Simulation summary

| Formula | Space group | System | Functional | Average volume per atom [Å³/atom] | measured |
|---|---|---|---|---|---|
| YZn4Al8 | I4/mmm | - | PET-OMat-S (machine-learned potential) | 17.1 | - |
| cubic BaSnO3 | Pm-3m | +1% biaxial strain in the (111) plane | PET-OMAD-S (machine-learned potential) | 14.2 | unstrained BaSnO3 (Pm-3m): volume = 13.87 Å³/atom (diffraction) |